Computed values

Task: estimate the r2SCAN+rVV10 result for corundum-type V2O3 in R-3c.
Answer: calculated bandgap 0.0 eV
Measurements on V2O3 (phase not stated) find a band gap of 0.6 eV (approximate, insulating phase below about 150 K).

Q: What does hybrid DFT (HSE06) give for CsLaNb2O7 in P4/mmm?
A: The calculated bandgap is 3.1 eV.

Task: estimate the GW (G₀W₀@r2SCAN) result for tetragonal BeB₂S₄ in I4̄, no. 82.
Answer: calculated bandgap 3.8 eV

Task: estimate the DFT (r2SCAN) result for trigonal Ti₃Sn₂C₂ in P3̄m1, no. 164.
Answer: calculated bandgap 0.0 eV

Q: What does DFT (r2SCAN) give for orthorhombic LiMgPt₂ in Imm2, no. 44?
A: The calculated bandgap is 0.0 eV.

Q: What does hybrid DFT (HSE06) give for tetragonal La₂ZnO₂S₂ in P4₂/nmc, no. 137?
A: The calculated bandgap is 3.5 eV.

Task: estimate the hybrid DFT (HSE06) result for orthorhombic CaInBr₃ in Cmcm, no. 63.
Answer: calculated bandgap 3.7 eV

Task: estimate the DFT (r2SCAN) result for tetragonal Li₂NiCuP₂ in P4̄m2, no. 115.
Answer: calculated bandgap 0.0 eV

Q: What does hybrid DFT (HSE06) give for tetragonal LaYO₂Te in P4/nmm, no. 129?
A: The calculated bandgap is 2.3 eV.

Q: What does hybrid DFT (HSE06) give for triclinic Ag₂HF₃ in P1̄, no. 2?
A: The calculated bandgap is 2.5 eV.

Q: What does hybrid DFT (HSE06) give for tetragonal KMn₂PSe in I4mm, no. 107?
A: The calculated bandgap is 1.7 eV.

Q: What does DFT (r2SCAN) give for trigonal dibarium nitride (Ba₂N) in P3̄1m, no. 162?
A: The calculated bandgap is 0.0 eV.
Experiment gives Ba2N (R-3m) a band gap of 0 eV (metallic, no gap).